Compound	Symmetry	Case	Theory	Remark	Result	lab value
LaInO3	R-3c	+2% uniaxial strain along [0001]	r²SCANh	-	theoretical smallest direct gap 4.480 eV	-
Ta2O5	Cm	sheared by +2.25% between the [001] and [010] axes	LAK	-	hole mass (harmonic mean over directions) 2.326 m_e	-
CuCl	Fm-3m	-	GFN1-xTB (tight binding)	-	bulk modulus 85 GPa	CuCl (sphalerite, F-43m): bulk modulus 39.3 GPa
MoS2	-	nanosheet, uniaxially strained by -0.5% along a shortest lattice vector	PBE	-	ionization potential 5.92 eV	-
Sb2S3	-	nanosheet	r2SCAN	-	ionization potential 5.49 eV	-
SnPbO2	P4mm	ε_biax = -4.5% in the (001) plane	HSE06	-	theoretical band gap 0.50 eV	-
Li2HfWO6	P4/m	-	PBEsol	-	formation energy -2.51 eV/atom	-
CuScGaO4	R3m	-	PBEsol	-	magnetic moment 0.12 μB/atom	-
zinc-blende InP	F-43m	-	r2SCAN	-	shear modulus (Hill average) 34.85 GPa; Young's modulus (Hill average) 87.94 GPa; elastic constant C11 91.40 GPa; elastic constant C12 46.55 GPa; elastic constant C44 46.83 GPa	shear modulus 34.3 GPa (isotropic average of measured elastic constants), Young's modulus 86 GPa, C11 101.1 GPa, C12 57.6 GPa (single crystal, 298 K), C44 46 GPa
Cr2Tl	I4/mmm	under uniaxial strain of +1.5% in the [001] direction, other dimensions fixed	LDA	without LO-TO splitting	highest zone-center phonon 336 cm-1	-
CdSn2MgO4	Pmm2	under 6 GPa	PBE+D3(BJ)	-	density of states within about 0.2 eV of the Fermi level 0.117 states/eV per atom	-
FePd6Ag	P4/mmm	-	PET-OMat-S (machine-learned potential)	-	formation energy -0.08 eV/atom	-
wurtzite CdTe	-	-	PBE	without LO-TO splitting	highest zone-center phonon 135 cm-1	CdTe (F-43m): highest zone-centre phonon 141 cm⁻¹ (Raman scattering)
2H-WSe2	P63/mmc	ε_biax = +0.5% in the (0001) plane	LDA	-	electron effective mass 0.44 m_e	-
Li2TaNbO6	R-3	ε_biax = +4.5% in the (0001) plane	PBEsol	-	strain normal to the (0001) plane -3.032 %	-
LiFeNb2O6	Pmm2	under 8 GPa	HSE06	-	magnetic moment 0.31 μB/atom	-
WMo3S4Se4	P3m1	+3% uniaxial deformation along [11-20]	HSE06@PBE	-	theoretical band gap 0.91 eV	-
Cu2Mn2AsSb	P21/m	-	PBE	-	density of states within about 0.4 eV of the Fermi level 0.600 states/eV per atom; spin polarisation near the Fermi level -37.09 %; largest spin moment on one atom 3.472 μB	-
SnZnSe2	R-3m	-	PBEsol	-	density of states within about 0.2 eV of the Fermi level 0.157 states/eV per atom; mean Fermi velocity 6.176 10⁵ m/s; shear modulus (Hill average) 22.91 GPa; Young's modulus (Hill average) 61.61 GPa; elastic constant C11 92.44 GPa; elastic constant C12 52.87 GPa	-
MnTe	Fm-3m	-	SevenNet-0 (machine-learned potential)	without LO-TO splitting	highest zone-center phonon 102 cm-1	MnTe (F-43m): highest zone-centre phonon 190 cm⁻¹ (film, 17 K, Raman scattering)
YBiTe3	R3m	+1.6% biaxial strain in the (0001) plane	MACE-MPA-0+D3(BJ) (machine-learned potential)	-	energy relative to the unstrained cell 3.335 meV/atom; mean in-plane stress, positive in tension 0.988 GPa	-
GaAlO3	Cm	ε_biax = +1.5% in the (100) plane	PBE	doubtful	hole mass (harmonic mean over directions) 3.402 m_e	-
CuAu-ordered InGaP2	P-4m2	-	PET-OMat-S (machine-learned potential)	-	elastic constant C44 49.17 GPa	-
SnS	-	nanosheet	HSE06@PBE	-	electron affinity 2.83 eV	-
cubic perovskite BaZrO3	-	relaxed at 8 GPa from Pm-3m	PBEsol	-	lattice constant a 4.129 Å; density 6.524 g/cm³; mean distance to the nearest neighbour 2.235 Å; shortest distance from Zr to another atom 2.064 Å	BaZrO3 (cubic perovskite, Pm-3m) at ambient pressure: a = 4.2 Å; BaZrO3 (cubic, Pm-3m) at ambient pressure: density 6.26 g/cm³ (theoretical density)
SiCO4	P21	-	mBJ	-	theoretical smallest direct gap 8.489 eV	-
TiTaSiGe	Pmm2	-	PET-OMat-S (machine-learned potential)	-	formation energy -0.33 eV/atom	-
GeSb2Se4	R3m	-	rev-vdW-DF2	-	formation energy -0.25 eV/atom	-
Ba2HfZrO6	P4/mmm	at 4.5 GPa	vdW-DF	doubtful	hole mass (harmonic mean over directions) 1.202 m_e	-
NaCl-type LiH	-	ε_biax = -2% in the (001) plane	rev-vdW-DF2	-	volume 7.7 Å³/atom	unstrained LiH (Fm-3m): volume 8.16 Å³/atom (diffraction)
W2MoReS8	P-6m2	under 0.5 GPa	r²SCAN+D3(BJ)	-	volume 17.7 Å³/atom	-
HfNiGe2Si2	F222	-	PBE	-	volume 15.8 Å³/atom	-